Calculated properties

DFT (r2SCAN) gives bromine on the chlorine site (site 2 of 2) in Fr2TaOCl5 [I4mm] (1 in 20) a computed widest gap near the Fermi level of 3.075 eV and a computed gap between filled and empty levels of 3.075 eV.

PBE0 predicts that neutral antisite aluminum on the gallium sublattice (site 2 of 3) in Ga2AlSb3 [Pmm2] (24-atom cell) has a computed widest gap near the Fermi level of 1.610 eV and a computed gap between filled and empty levels of 1.610 eV.

HSE03 predicts that a neutral B interstitial in Al2B4N5As [R3] (48-atom cell) has a computed widest gap near the Fermi level of 1.252 eV, a computed gap between filled and empty levels of 0.931 eV, a net spin moment of the cell of 1 μB and a largest spin moment on one atom of 0.135 μB.

rVV10 gives ordered GeS0.125Se0.875 [Cm] a computed widest gap near the Fermi level of 0.887 eV and a computed gap between filled and empty levels of 0.887 eV.

optB88-vdW gives iridium on the silicon site in β-NaFeO2-type MgSiN2 (1 in 8) (remark: doubtful) a computed widest gap near the Fermi level of 1.075 eV. In experiments on undoped MgSiN2 (Pna21), the band gap is 5.6 eV (X-ray emission and absorption).

MS0 predicts that a neutral hydrogen monovacancy in Cs3H2Br [P-3m1] (24-atom cell) has a computed widest gap near the Fermi level of 2.363 eV and a computed gap between filled and empty levels of 0.910 eV.

hybrid DFT (HSE06) predicts that Rb4In2S5 [P-1] has a computed widest gap near the Fermi level of 3.147 eV and a computed gap between filled and empty levels of 3.147 eV.

r2SCAN+D3(BJ) predicts that a neutral zinc monovacancy (site 1 of 4) in ordered Mg0.375Cd0.125Zn0.5O [P3m1] (48-atom cell) (remark: doubtful: the moment doesn't fit the electron count, so bands are partly filled on this k-mesh) has a computed widest gap near the Fermi level of 0.759 eV and a computed gap between filled and empty levels of 0.000 eV.

hybrid DFT (HSE06) gives neutral antisite mercury on the tellurium sublattice (next to 3 Cd and 1 Hg) in Cd5HgS4Te2 [P1] (24-atom cell) a computed widest gap near the Fermi level of 0.778 eV and a computed gap between filled and empty levels of 0.778 eV.

hybrid DFT (HSE06) gives K2ScTlBr6 [R3] a computed widest gap near the Fermi level of 4.094 eV and a computed gap between filled and empty levels of 4.094 eV.

DD-RSH-CAM gives aluminum on the lead site in PbGeI4 [C2/m] (25% Al) a computed widest gap near the Fermi level of 1.343 eV, a computed gap between filled and empty levels of 1.039 eV, a net spin moment of the cell of 1 μB and a largest spin moment on one atom of 0.425 μB.

r2SCAN+rVV10 gives Ge6SSeTe4 [P3m1] a computed widest gap near the Fermi level of 0.446 eV and a computed gap between filled and empty levels of 0.446 eV.

rSCAN gives B7P2As3Sb2 [R3m] a computed widest gap near the Fermi level of 0.544 eV and a computed gap between filled and empty levels of 0.544 eV.

hybrid DFT (HSE06) gives a neutral phosphorus monovacancy in Ga3BN3P [P3m1] (32-atom cell) a computed widest gap near the Fermi level of 0.838 eV, a computed gap between filled and empty levels of 0.838 eV, a net spin moment of the cell of 1 μB and a largest spin moment on one atom of 0.152 μB.

hybrid DFT (HSE06) gives Ca3MgO4 [Pmmm] a computed widest gap near the Fermi level of 5.636 eV and a computed gap between filled and empty levels of 5.636 eV.

OFR2 predicts that Al6P2As3Sb [Pmm2] has a computed widest gap near the Fermi level of 1.055 eV and a computed gap between filled and empty levels of 1.055 eV.

RS-DDH predicts that gallium on the aluminum site in langasite-type Ca3Al3Si2NbO14 (1 in 6) has a computed widest gap near the Fermi level of 6.986 eV and a computed gap between filled and empty levels of 6.986 eV.

WC gives Pb6SnSe4Te3 [Cm] a computed widest gap near the Fermi level of 0.234 eV and a computed gap between filled and empty levels of 0.234 eV.

DD-r2SCANH gives phosphorus on the antimony site (site 2 of 7) in ordered AlAs0.125Sb0.875 [P3m1] (1 in 21) a computed widest gap near the Fermi level of 1.207 eV and a computed gap between filled and empty levels of 1.207 eV.

r2SCAN+rVV10 predicts that rhenium on the titanium site in α-PbO2-type TiO2 (1 in 8) (remark: doubtful) has a computed widest gap near the Fermi level of 1.540 eV. When TiO2 (Pbcn) is measured, the optical gap is 3.18 eV (nanostructure, roughly, taken as an indirect gap, at an unstated temperature, by EELS and diffuse reflectance, on a nanocrystalline powder).

DD-r2SCANH predicts that wolframite-type ScNbO4 [P2/c] has a computed widest gap near the Fermi level of 5.873 eV and a computed gap between filled and empty levels of 5.873 eV. When it is measured, the band gap is 4.8 eV (monoclinic wolframite-type, powder, UV-vis diffuse reflectance).

DFT (LDA) predicts that a neutral Hg vacancy in Cs2K2HgAs2 [R-3m] (28-atom cell) has a computed widest gap near the Fermi level of 0.366 eV and a computed gap between filled and empty levels of 0.000 eV.

HISS predicts that Ir substituting for Co in TaCoGe [F-43m] (1 in 8) has a computed widest gap near the Fermi level of 1.571 eV and a computed gap between filled and empty levels of 1.571 eV.

DFT (PBEsol) predicts that a neutral chlorine monovacancy (site 1 of 3) in TaCl4 [C2/m] (40-atom cell) has a computed widest gap near the Fermi level of 0.647 eV and a computed gap between filled and empty levels of 0.171 eV.

DFT (r2SCAN) gives a neutral Mo vacancy (site 1 of 2) in BaMo6Te6 [P-6] (26-atom cell) a computed widest gap near the Fermi level of 0.521 eV and a computed gap between filled and empty levels of 0.000 eV.

GW (G0W0@r2SCAN) gives sulfur on the oxygen site in AlVO4 [F-43m] (1 in 16) a computed widest gap near the Fermi level of 5.546 eV and a computed gap between filled and empty levels of 5.546 eV.

hybrid DFT (HSE06) gives silicon on the phosphorus site in KInP2S7 [C2] (1 in 6) a computed widest gap near the Fermi level of 2.944 eV and a computed gap between filled and empty levels of 0.000 eV.

hybrid DFT (HSE06) predicts that a neutral oxygen monovacancy (3-fold site) in NiBi2PtO6 [R3] (30-atom cell) has a computed widest gap near the Fermi level of 1.973 eV, a computed gap between filled and empty levels of 1.973 eV, a net spin moment of the cell of 6 μB and a largest spin moment on one atom of 1.731 μB.

hybrid DFT (HSE06) gives indium on the magnesium site (site 1 of 2) in ordered Mg0.25Cd0.5Zn0.25O [Cm] (1 in 4) a computed widest gap near the Fermi level of 1.500 eV and a computed gap between filled and empty levels of 0.000 eV.

hybrid DFT (HSE06) predicts that rock-salt CaO [Fm-3m] has a computed widest gap near the Fermi level of 5.319 eV and a computed gap between filled and empty levels of 5.319 eV. As measured, it has a band gap of 6.9 eV (direct, optical).

DFT (r2SCAN) gives arsenic on the bismuth site in β-Bi2Ti4O11 (1 in 6) a computed widest gap near the Fermi level of 2.636 eV and a computed gap between filled and empty levels of 2.636 eV. Measurements on undoped Bi2Ti4O11 (monoclinic, C2/c) find an optical gap of 3.24 eV (powder, UV-Vis diffuse reflectance).

hybrid DFT (HSE06) predicts that tungsten on the silicon site (site 1 of 5) in SiC [P3m1] (1 in 20) has a computed widest gap near the Fermi level of 1.156 eV, a computed gap between filled and empty levels of 0.140 eV, a net spin moment of the cell of 1.999 μB and a largest spin moment on one atom of 1.382 μB. Experiment gives undoped SiC (6H, P63mc) a band gap of 3.0 eV (300 K).